DFT results

* Janus SnSSe [P3m1]: PET-MAD-S 1.6+D3(BJ) (machine-learned potential) volume per atom 24 A^3/atom
* Hg3PSb [Pmm2]: PET-MAD-S 1.6 (machine-learned potential) volume per atom 28 A^3/atom
* vanadium niobium tantalum carbide V2NbTa2C5 [Immm], -1.2% uniaxial strain along [010]: MACE-MPA-0 (machine-learned potential) volume per atom 10 A^3/atom
* titanium zinc lead carbide Ti4ZnPbC2 [P-6m2], -1% uniaxial strain along [11-20]: GGA-PBE volume per atom 15 A^3/atom
* calcium strontium tin oxide CaSrSn2O6 [P4/mmm], at 3 GPa: GGA-PBE volume per atom 13 A^3/atom
* PbTiO2Se [P4/mmm]: GGA-PBEsol volume per atom 16 A^3/atom
* intermetallic AgAl3 [Pm-3m]: MACE-MPA-0 (machine-learned potential) volume per atom 17 A^3/atom
* Ta4Nb3C7 [R3m], -1% biaxial strain in the (0001) plane: GGA-PBEsol volume per atom 11 A^3/atom
* calcium gallium arsenide Ca5Ga2As6 [Pbam], -1.2% biaxial strain in the (100) plane: r²SCAN volume per atom 24 A^3/atom; vs measured: unstrained Ca5Ga2As6 (Pbam): volume = 23.90 Å³/atom (diffraction)
* BiSbTe3 [Cm]: PBE+D3(BJ) volume per atom 33 A^3/atom
* GeSi3O8 [C2], -0.8% biaxial strain in the (001) plane: rigid-ion Morse (force field) volume per atom 14 A^3/atom
* yttrium scandium germanide YScGe [I4/mmm]: GGA-PBE volume per atom 23 A^3/atom
* vanadium chloride VCl3 [R-3]: rVV10 (remark: not the ground state) volume per atom 22 A^3/atom; vs measured: volume = 22.62 Å³/atom (diffraction)
* Na2PbO2 [P212121]: MACE-MPA-0 (machine-learned potential) volume per atom 18 A^3/atom
* manganese gallium aluminum germanide Mn2GaAl2Ge [P4mm]: GGA-PBE volume per atom 15 A^3/atom
* Zn3SSeTe [P3m1], +1.5% biaxial strain in the (0001) plane: PBE+D3(BJ) volume per atom 24 A^3/atom
* SnGeN2 [Ima2], -0.75% biaxial strain in the (001) plane: PET-OMAD-S (machine-learned potential) volume per atom 14 A^3/atom
* Hg8S5Se3 [P3m1], -0.8% uniaxial strain along [0001]: GGA-PBEsol volume per atom 27 A^3/atom
* pyrite-type ZnSe2: PET-OMAD-S (machine-learned potential) volume per atom 20 A^3/atom
* strontium magnesium tungsten oxide Sr2MgWO6 [I4/m]: LDA volume per atom 12 A^3/atom
* intermetallic CoFe [Cmmm]: GGA-PBE volume per atom 11 A^3/atom; vs measured: CoFe (Pm-3m): volume = 11.66 Å³/atom (diffraction)
* ZrSSe [P3m1]: optB86b-vdW volume per atom 24 A^3/atom
* L12 ScGa3 [Pm-3m]: GGA-PBE volume per atom 18 A^3/atom; vs measured: volume = 17.17 Å³/atom (diffraction)
* HTaO3 [R-3c]: GGA-PBEsol volume per atom 9 A^3/atom
* KEuHfWO6 [F-43m], at 6 GPa: MACE-MPA-0 (machine-learned potential) volume per atom 13 A^3/atom
* novgorodovaite (CaCH2O3Cl), -2% biaxial strain in the (001) plane: SevenNet-l3i5 (machine-learned potential) volume per atom 12 A^3/atom; vs measured: unstrained CaCH2O3Cl (C2/m): volume = 11.88 Å³/atom (diffraction)
* scandium lead bismuth oxide ScPb2BiO6 [P4/mmm]: MACE-MPA-0 (machine-learned potential) volume per atom 15 A^3/atom
* hafnium molybdenum lead sulfide HfMoPb2S4 [P-6m2]: rev-vdW-DF2 volume per atom 23 A^3/atom
* cobalt nitride Co3N4 [Fd-3m]: GGA-PBE volume per atom 9 A^3/atom
* ZrGeO4 [Cmmm]: rigid-ion Morse (force field) volume per atom 11 A^3/atom; vs measured: ZrGeO4 (I41/a): volume = 10.41 Å³/atom (diffraction)
* tantalum niobium carbide TaNbC2 [P-6], -1.6% biaxial strain in the (0001) plane: GGA-PBEsol volume per atom 12 A^3/atom
* MoReP2Cl2 [P-6m2], at 2 GPa: PBE+D3(BJ) volume per atom 16 A^3/atom